Simulation summary

crystal; space group; case; experimental value; theory; volume [Å³/atom]
AuAg2Pt3Ca3Sr3; C2, #5; +2.4% biaxial strain in the (100) plane; -; N12; 27
ScSrPO; Pmc2_1, #26; -; -; DFT (LDA); 22
Al5P3Se3; Pmm2; -; -; DFT-r2SCAN; 23
PNO2Cl6; C2/m; -; -; r2SCAN+D3(BJ); 21
Ni4Cr; I4/m, #87; -; -; DFT-HSE06; 10
TeAsCl; P3m1, #156; -; -; PBEsol+D3; 26
ZrZnCu2Se4; I-42m, #121; -; -; MACE-MPA-0 (machine-learned potential); 24
BaPt4Zn; F-43m; -; -; DFT-r2SCAN; 19
GaBP2; P-4m2, #115; -1.6% uniaxial strain along [100]; -; DFT-r2SCAN; 15
Mg2SrSb2; I4/mmm, #139; -; Mg2SrSb2 (P-3m1): volume 29.96 Å³/atom (diffraction); SCAN+rVV10; 29
B3As2Sb; Imm2; -2.4% biaxial strain in the (010) plane; -; DFT-r2SCAN; 15
NiCo4; Immm, #71; -; -; DFT-r2SCAN; 11